Calculated properties

B2 AuMg [Pm-3m], -2.4% uniaxial strain along [001], other dimensions held; PET-OMat-S (machine-learned potential); wavenumber of the lowest-lying optical phonon at the Brillouin zone centre (negative if imaginary): 197.9 1/cm
ZB InP, at 3 GPa; vdW-DF-cx; V/N: 25.0 A^3/atom; vs experiment: InP (F-43m) at ambient pressure: volume 25.27 Å³/atom (diffraction)
AlB2N2P [I-4m2]; DFT (PBEsol); cell length a: 2.970 Å; cell length c: 12.66 Å; D_calc: 3.200 g/cm3; nearest-neighbor distance averaged over all atoms: 1.766 Å; minimum distance from B to its nearest neighbors: 1.706 Å; longest B–neighbour distance in the first coordination sphere: 1.907 Å
TaHfC2 [P4/mmm]; PET-OMat-S (machine-learned potential); elastic stiffness coefficient c44: 168.6 GPa; Hill-averaged Poisson ratio: 0.212; longitudinal sound speed in the polycrystalline material: 6.260 km s⁻¹; polycrystalline shear wave velocity: 3.783 km s⁻¹; Debye temperature ΘD from the average sound velocity: 546.9 K